SevenNet-l3i5 (machine-learned potential) gives MnFeCoPd (I-4m2) (remark: not the ground state) an elastic constant C11 of 136.3 GPa, an elastic constant C12 of 153.1 GPa, an elastic constant C13 of 125.0 GPa, an elastic constant C33 of 330.9 GPa and an elastic constant C44 of 9.79 GPa. DFT (r2SCAN) predicts that Na2MoOCl5 (I4mm) has a computed band gap of 1.45 eV. non-SCC DFTB+LJ (tight binding) predicts that C20H10N2 (P-1) (at 4.5 GPa) (remark: doubtful) has a hole mass (harmonic mean over directions) of 4.854 m_e. HSEsol gives CaPtAl2 (Cmcm) a density of states within about 0.2 eV of the Fermi level of 0.363 states/eV per atom. DD-r2SCANH predicts that C14H10N4O4 (P-1) has a computed smallest direct gap of 6.576 eV. r2SCAN-L gives Ta3Ru3Cu4 (P3m1) a density of states within about 0.2 eV of the Fermi level of 0.942 states/eV per atom. DFT (LDA) gives Al7PAs4Sb2 (R3m) a volume of 23.6 Å³/atom. As measured, C12H30I4N2 (C2/m) at ambient pressure has a highest zone-centre phonon of 3011 cm⁻¹ (ATR infrared). DFT-PBEsol gives C12H30I4N2 (C2/m) (at 3 GPa) (remark: doubtful: the cell isn't fully relaxed; without LO-TO splitting) a highest zone-center phonon frequency of 3088 cm-1. DFT-PBEsol gives Ca2NbIrO6 (Fm-3m) (remark: doubtful) a mean electron effective mass of 0.85 m_e. DFT-PBEsol gives InTlF6 (R-3) a shear modulus (Hill average) of 16.30 GPa, a Young's modulus (Hill average) of 38.44 GPa, an elastic constant C11 of 34.04 GPa, an elastic constant C12 of 0.01 GPa and an elastic constant C13 of 22.14 GPa. DFT (r2SCAN) gives NbCo3NiAg (Cc) (remark: doubtful) a formation energy of 0.02 eV/atom. PET-OMat-S+D3(BJ) (machine-learned potential) gives Pb4H6Cl10Si4 (P-1) a lowest optical phonon at the zone centre (negative if imaginary) of 20.95 cm⁻¹.